{"formula": "ordered Ta1.5Nb0.5CSe2", "sg": "Cm", "xc": "rVV10", "volume [Å³ per atom]": 17.9}
{"formula": "BaCaZnP2", "sg": "Cmc21", "xc": "AK13", "mean electron effective mass [electron masses]": 0.43}
{"formula": "Ge2Ga2Se5", "sg": "R3m", "xc": "r²SCAN+rVV10", "remark": "without LO-TO splitting", "highest zone-center phonon frequency [cm⁻¹]": 262}
{"formula": "Sr6AlFeO2", "sg": "Fm-3m", "xc": "DFT-r2SCAN", "remark": "doubtful", "volume [Å³ per atom]": 27.5}
{"formula": "CuIn3As2S2", "sg": "P-4m2", "xc": "SevenNet-l3i5 (machine-learned potential)", "shear modulus (Hill average) [GPa]": 22.76, "Young's modulus (Hill average) [GPa]": 60.35, "elastic constant C11 [GPa]": 95.78, "elastic constant C12 [GPa]": 32.51, "elastic constant C13 [GPa]": 47.68, "elastic constant C33 [GPa]": 73.42}
{"formula": "Sc3InO", "sg": "Pm-3m", "xc": "PET-OMat-S (machine-learned potential)", "longitudinal speed of sound in a polycrystal [km/s]": 5.898, "transverse speed of sound in a polycrystal [km/s]": 3.420, "elastic Debye temperature [K]": 433.4}
{"formula": "Au2AgZn", "sg": "Pm", "xc": "LDA (VWN)", "density of states within about 0.2 eV of the Fermi level [states/eV per atom]": 0.289}
{"formula": "CdPb3S3Se", "sg": "Pmmm", "xc": "DFT-r2SCAN", "remark": "without LO-TO splitting", "highest zone-center phonon frequency [cm⁻¹]": 205}
{"formula": "PdSn2", "sg": "Pnnm", "xc": "MACE-MPA-0 (machine-learned potential)", "formation energy [eV per atom]": -0.35, "measured": "PdSn2 (I41/acd): formation enthalpy -150 kJ/mol (at 300 K, by direct drop calorimetry)"}
{"formula": "Pb4CdSe5", "sg": "I4/m", "xc": "PET-OMat-S (machine-learned potential)", "formation energy [eV per atom]": -0.54}
{"formula": "Cs2PdTe2", "sg": "Immm", "xc": "DFT-r2SCAN", "lowest optical phonon at the zone centre (negative if imaginary) [cm⁻¹]": 36.68}
{"formula": "Al5P3NSb", "sg": "R3m", "xc": "r²SCAN+SOC", "density of states within about 0.2 eV of the Fermi level [states/eV per atom]": 0.090}
{"formula": "D022 MoNi3", "sg": "I4/mmm", "xc": "DFT-PBEsol", "density of states within about 0.2 eV of the Fermi level [states/eV per atom]": 0.750, "mean Fermi velocity [10⁵ m/s]": 3.083, "shear modulus (Hill average) [GPa]": 107.5, "Young's modulus (Hill average) [GPa]": 283.4, "elastic constant C11 [GPa]": 350.4, "elastic constant C12 [GPa]": 229.2}
{"formula": "Mg3BN3", "sg": "P63/m", "case": "3 GPa", "xc": "PET-OMAD-S (machine-learned potential)", "mean lattice thermal conductivity at 300 K [W/(m K)]": 17.16, "lattice thermal conductivity across the c axis at 300 K [W/(m K)]": 15.42, "lattice thermal conductivity along the c axis at 300 K [W/(m K)]": 20.65, "mean lattice thermal conductivity at 300 K with a single isotope of each element [W/(m K)]": 17.76}
{"formula": "Cs2PbSb2", "sg": "Ibam", "xc": "DFT-PBEsol", "formation energy [eV per atom]": -0.28}
{"formula": "MgP4", "sg": "P21/c", "xc": "DFT-r2SCAN", "lattice constant a [Å]": 5.164, "lattice constant b [Å]": 5.094, "lattice constant c [Å]": 7.545, "density [g/cm³]": 2.509, "mean distance to the nearest neighbour [Å]": 2.264, "β of the conventional cell [°]": 98.75, "measured": "a = 5.144, b = 5.085, c = 7.526 Å (on the paper's own axes), density 2.56 g/cm³ (CdP4 type, powder, directly measured density)"}
{"formula": "LiCuIn2Te4", "sg": "I-42m", "xc": "PET-OMat-S (machine-learned potential)", "formation energy [eV per atom]": -0.46}
{"formula": "Ag3ScCl6", "sg": "R-3", "xc": "DFT-PBEsol", "shear modulus (Hill average) [GPa]": 9.82, "Young's modulus (Hill average) [GPa]": 27.36, "elastic constant C11 [GPa]": 58.59, "elastic constant C12 [GPa]": 38.15, "elastic constant C13 [GPa]": 34.73, "elastic constant C33 [GPa]": 53.64}
{"formula": "TaAu2Al", "sg": "P63/mmc", "xc": "vdW-DF2", "density of states within about 0.2 eV of the Fermi level [states/eV per atom]": 0.665}
{"formula": "ordered Cs0.5K0.25Rb0.25AuSe", "sg": "Imm2", "case": "+2% strain applied along the [100] axis", "xc": "DFT-r2SCAN", "lattice constant a [Å]": 7.134, "lattice constant b [Å]": 13.75, "lattice constant c [Å]": 8.602, "density [g/cm³]": 5.882, "mean distance to the nearest neighbour [Å]": 2.803, "shortest distance from Se to its first shell of neighbours [Å]": 2.432}
{"formula": "Ti3Zn2Ga", "sg": "P4/mmm", "case": "(001)-plane biaxial strain: -0.75%", "xc": "DFT-r2SCAN", "remark": "without LO-TO splitting", "highest zone-center phonon frequency [cm⁻¹]": 263}
{"formula": "MgTiF6", "sg": "R-3", "xc": "DFT-r2SCAN", "density [g/cm³]": 2.924, "mean distance to the nearest neighbour [Å]": 1.883, "mean distance from the Mg site to its 6 nearest neighbours [Å]": 1.979}
{"formula": "ordered GaTe0.5Se0.5", "sg": "P-6m2", "case": "+2.4% [11-20] uniaxial strain, lateral dimensions fixed", "xc": "rVV10", "remark": "without LO-TO splitting", "highest zone-center phonon frequency [cm⁻¹]": 270}
{"formula": "BeCd3S2Se2", "sg": "R3m", "xc": "DFT-HSE06", "calculated smallest direct gap [eV]": 0.908}